According to PBEsol, monoclinic BaGeAs2O8 [C2/m, #12] has an ε_s of 12.2.

At the HSE06 level, trigonal In2Al2NAs3 [P3m1, #156] (using the In2Al2NP3 cell parameters) (remark: without LO-TO splitting) shows a maximum zone-center phonon frequency (no LO-TO splitting) of 565 cm^-1.

According to LDA, trigonal K2SO3 [P-3m1, #164] (remark: doubtful: it includes the strain energy of another functional's geometry) has a formation energy of -2.04 eV per atom. Measurements on it find a formation enthalpy of -1.933 eV/atom.

At the rVV10 level, rhombohedral Sn3SSe5 [R3, #146] shows a min. optical phonon freq. at Γ (imag. as negative) of 54.85 cm^-1.

According to r2SCAN, SrMg2S3 [P-3m1] has a calculated band gap of 2.97 eV.

At the PBEsol level, tetragonal YCu4Zn2 [I4/mmm, #139] shows a cell volume per atom of 14.2 Å³ per atom.

According to PBEsol+U, NaTbO2 [I41/amd] (+1% biaxial strain in the (001) plane) has a magnetic moment per atom of 1.50 μ_B/atom.

At the LDA level, hexagonal PtCuAl2 [P-6m2, #187] shows a formation energy of -0.44 eV per atom.

According to HSE06, SrTeF6 [C2/m] (remark: doubtful) has a conduction-band effective mass of 1.09 m_e.

According to PET-MAD-S 1.6 (machine-learned potential), LiAg3I4 [I-42m] has a formation energy of -0.69 eV per atom.

According to r2SCAN, wurtzite BAs [P63mc, #186] (uniaxial strain ∥ [0001]: -3%) has a cell volume per atom of 13.3 Å³ per atom. As measured, unstrained BAs (F-43m) has a volume of 13.63 Å³/atom (diffraction).

At the HSE06 level, Sr2Cu2CdO2Se2 [I4/mmm] shows a conduction-band effective mass of 0.18 m_e.